Simulation summary

- MgCoZn12 (110) (No. 12), thickness t = 11.7 Å: HSE theoretical band gap 0.00 eV
- Pd5Se (100) (No. 12), thickness t = 15.4 Å: HSE theoretical band gap 0.00 eV
- BaIrSnGe (100) (No. 129), thickness t = 10.5 Å: LDA theoretical band gap 0.00 eV
- 2H-tin(IV) sulfide: HSE06@PBE theoretical band gap 2.29 eV [observed: band gap 2.14 eV (300 K, optical absorption)]
- MgZn5Se4Te2 (10-10) (No. 157), thickness t = 18.5 Å: HSE theoretical band gap 2.60 eV
- VAu3 (001) (No. 129), thickness t = 13.3 Å: r²SCAN+SOC theoretical band gap 0.00 eV
- cadmium(II) oxide (CdO), (110)-oriented slab, about 11 Å thick, with mercury in place of the outermost cadmium: r²SCAN theoretical band gap 0.00 eV
- HfCo2Ga5 (I4/mmm): r²SCAN theoretical band gap 0.00 eV
- La4CoBi2 (100) (No. 139), thickness t = 9.9 Å: HISS theoretical band gap 0.00 eV
- Bi2Sb2STe5 (Cm), sheet, 1 layer: LDA theoretical band gap 0.63 eV
- Li2TlCl3 (Immm): vdW-DF-C09 theoretical band gap 3.67 eV
- GeBiTe3 (P-31m): HSE06+D3(BJ) theoretical band gap 0.81 eV
- TaMo2C (11-20) (No. 194), thickness t = 6.0 Å: HSE theoretical band gap 0.00 eV
- ScAgGe (11-20) (No. 187), thickness t = 6.5 Å: HSE theoretical band gap 0.00 eV
- NbW3CoNi3Ge4 (No. 6): HSE theoretical band gap 0.00 eV
- Mn2Co2SiGe (P-6m2): GGA-PBEsol theoretical band gap 0.00 eV
- wolframite-type gallium orthotantalate (010) (No. 13), thickness t = 16.7 Å: HSE theoretical band gap 4.96 eV [observed: bulk GaTaO4 (P2/c): band gap 4.61 eV (powder, diffuse reflectance)]
- irarsite (IrAsS) (No. 198): MN15 theoretical band gap 4.18 eV
- ordered Si1.5Ge0.5C3 (No. 8): optB86b-vdW theoretical band gap 0.47 eV
- ordered In0.5Al0.25Ga0.25Ag3 (No. 139): TPSS theoretical band gap 0.00 eV
- NbAuAl (110) (No. 107), thickness t = 8.4 Å: HSE theoretical band gap 0.00 eV
- ZnWO4 (P2/c): HSE theoretical band gap 4.46 eV
- Cs2AuCuSe2 (010) (No. 12), thickness t = 5.4 Å: HSE (remark: doubtful) theoretical band gap 2.16 eV
- Sn2GeS2Se4 (No. 12): SCAN+rVV10 theoretical band gap 0.64 eV